Computed values

1. MgHg2 (space group I4/mmm): r2SCAN mass per unit volume 10.86 g cm⁻³, energy above the convex hull of competing phases 16 meV atom⁻¹, cohesive energy 1.01 eV per atom, electronic density of states at the Fermi level N(E_F) 0.25 per eV per atom
2. CrOCl (space group Pmmn), compare: mixture: LDA LDA equilibrium volume 14.81 Å³ per atom, LDA-calculated formation enthalpy ΔH_f at 0 K -1.715 eV per atom, highest LDA on-site magnetic moment 2.33 μB [expt.: formation enthalpy = -566.47 kJ/mol (298 K)]
3. GaN: GaN with 2 N and 2 H added, in charge state +2, structure 8e333e: r2SCAN E − E_start -0.63 eV
4. LiTiON (space group Pmmn): r²SCAN+rVV10 magnetization M 0.0 μB/atom
5. VO(AsO4) (space group P4/n): HSE06 computed minimum direct band gap 3.89 eV
6. Cu2CdI4(001) (space group C2/m): optB86b-vdW VBM depth below vacuum 5.3 eV
7. Ba4B2ON4 (space group C2/m): r2SCAN average volume per atom 20 Å³ per atom [expt.: Ba4B2ON4 (Cmce): volume = 19.11 Å³/atom (diffraction)]
8. diamond (C) with 10^17.4 cm⁻³ of boron incorporated during growth at 1100 °C: VASP (PBEsol) log10 of the free hole concentration p in cm⁻³ 16.28, supersaturation of the dopant -1.02 eV